compound  symmetry  case  functional  remark  result  expt.
Ta2NbC3  C2/m  [001] axis strained uniaxially by +1.6%  GGA-PBE  -  density of electronic states g(E) within roughly 0.4 eV on either side of the Fermi level 0.337 states/eV per atom; E(ε) − E(0) 4.062 meV atom⁻¹; σ_uniaxial (tensile > 0) 7.676 GPa  -
SnC  P6_3mc  +2% isotropic strain within the (0001) plane  r²SCAN  -  calculated direct band gap 0.829 eV  -
Cs2KInI6  Fm-3m  -2.4% isotropic strain within the (001) plane  GGA-PBE  doubtful  harmonic average of the effective mass of holes over crystal directions 1.073 m_0  -
TiV2NbO8  Cmm2  -  PET-OMat-S (machine-learned potential)  -  lowest ω_opt(Γ) (< 0 if imaginary) -82.52 cm^-1  -
Heusler MnNi2Sn  Fm-3m  -  GGA-PBEsol  -  heat of formation -0.16 eV/atom  formation enthalpy -118.8 kJ/mol (298 K, direct reaction calorimetry)
BiVTe4  P2/m  -  GGA-PBE  -  net magnetization 0.15 μB per atom  -
FeCo2Ni  P4mm  -  GGA-PBE  -  density of electronic states g(E) within roughly 0.2 eV on either side of the Fermi level 0.853 states/eV per atom; mean Fermi velocity ⟨v_F⟩ 3.293 10⁵ m/s; spin polarization near the Fermi level -60.77 %; largest on-site spin moment 2.627 μ_B; Drude plasma energy ħω_p averaged over directions 6.062 eV; Drude plasma frequency for light polarized in the basal plane 6.295 eV  -
W2MoS3Se3  -  two-dimensional crystal, strained +3% along both in-plane axes  GGA-PBEsol  -  conduction-band effective mass 0.36 m_0  -